Calculated properties

PET-OMat-S (machine-learned potential) run on orthorhombic HfTi2N3 (Immm) finished: lowest optical phonon at the zone centre (negative if imaginary) = 145.7 cm⁻¹
TPSS run on hexagonal HfSiC2 (P6_3mc) finished: hole mass (harmonic mean over directions) = 0.433 m_e
PBEsol run on gallium selenide, ultrathin sheet finished: ionization potential = 5.9 eV
PBEsol run on tetragonal CuZnO2 (P-4m2) (remark: without LO-TO splitting) finished: highest zone-center phonon = 514 cm-1
PBEsol run on B1 scandium nitride finished: longitudinal speed of sound in a polycrystal = 9.968 km/s, transverse speed of sound in a polycrystal = 6.159 km/s, elastic Debye temperature = 904.5 K [measured: Debye temperature 721 K]
MEAM (force field) run on L12 Ni3Mn (Pm-3m), -1% biaxial strain in the (111) plane finished: energy relative to the unstrained cell = 2.408 meV/atom, mean in-plane stress, positive in tension = -3.503 GPa
PBE+D3(BJ) run on rhombohedral Sb3AsSe3 (R3m), +2.4% uniaxial deformation along [1-100] finished: volume = 29 Å³/atom
GW (G0W0 from PBE) run on rutile titanium dioxide finished: computed band gap = 3.2 eV [measured: band gap 3.0 eV (rutile)]
PET-OMat-S (machine-learned potential) run on monoclinic W3VGeSi7 (Cm) finished: volume = 14 Å³/atom
PBE run on hexagonal tantalum nitride (P6_3mc) finished: density of states within about 0.2 eV of the Fermi level = 0.207 states/eV per atom
optB86b-vdW run on Hf4ZrS2Se8 (P3m1) finished: computed band gap = 0.3 eV
GW (G0W0 from PBEsol) run on orthorhombic TlAlTi2S6 (Pmm2) finished: computed band gap = 2.1 eV
PBE+U run on monoclinic Gd2CoMnO6 (P2_1/c) finished: magnetic moment = 2.0 μB/atom
PBEsol run on orthorhombic SrYIr4C4 (F222) finished: density of states within about 0.2 eV of the Fermi level = 0.441 states/eV per atom
MACE-MPA-0 (machine-learned potential) run on CdO (F-43m) finished: volume = 17 Å³/atom [measured: CdO (Fm-3m): volume 12.94 Å³/atom (diffraction)]
r2SCAN run on hexagonal Cr6IrPd (P-6m2) (remark: doubtful: it includes the strain energy of another functional's geometry) finished: formation energy = 0.4 eV/atom